First-principles data

DFT-r2SCAN gives monoclinic Y2Cr2Si2C in #12 a volume of 16.7 Å³/atom.

r2SCAN+U+rVV10 predicts that monoclinic Ni2MnBr6 in #12 has a volume of 24.8 Å³/atom.

DFT-r2SCAN predicts that a random alloy of Ga1.917Gd0.083O3 in C2/m has a volume of 10.7 Å³/atom.

DFT-r2SCAN gives a random alloy of Gd1.75La0.25Sn2O7 in Fd-3m a volume of 13.2 Å³/atom.

DFT-r2SCAN gives a chemically disordered alloy of AgGaS1.5Se0.5 in #122 a volume of 22.3 Å³/atom.

DFT-r2SCAN predicts that monoclinic Cu2CdSnSeS3 in #8 has a volume of 22.0 Å³/atom.

DFT-r2SCAN predicts that a random alloy of V0.5La0.5Pd3 in Pm-3m has a volume of 16.6 Å³/atom.

DFT-r2SCAN predicts that cubic NiPS in #198 has a volume of 14.2 Å³/atom. In the lab, it shows a volume of 14.16 Å³/atom (diffraction).

r2SCAN+rVV10 gives a chemically disordered alloy of Mg0.889Zn0.111Se in #216 a volume of 25.6 Å³/atom.

DFT-r2SCAN predicts that a chemically disordered alloy of Y0.733Ba0.267Si in #63 has a volume of 24.0 Å³/atom.

DFT-r2SCAN gives a random alloy of Zr0.875Nb0.125O2 in P21/c a volume of 11.7 Å³/atom.

DFT-r2SCAN predicts that a chemically disordered alloy of Cr0.75Ni0.25B in #63 has a volume of 8.3 Å³/atom.

DFT-r2SCAN predicts that monoclinic Cu2ZnSiS4 in #7 has a volume of 17.9 Å³/atom. Measurements on Cu2ZnSiS4 (Pmn21) find a volume of 18.26 Å³/atom (296 K, diffraction).

DFT-r2SCAN gives a chemically disordered alloy of Sc0.733Sr0.267Ge in #63 a volume of 21.4 Å³/atom.

DFT-r2SCAN gives monoclinic Sc6CN2 in #12 a volume of 16.5 Å³/atom.

DFT-r2SCAN gives orthorhombic KGeO2(OH) in #36 a volume of 14.2 Å³/atom.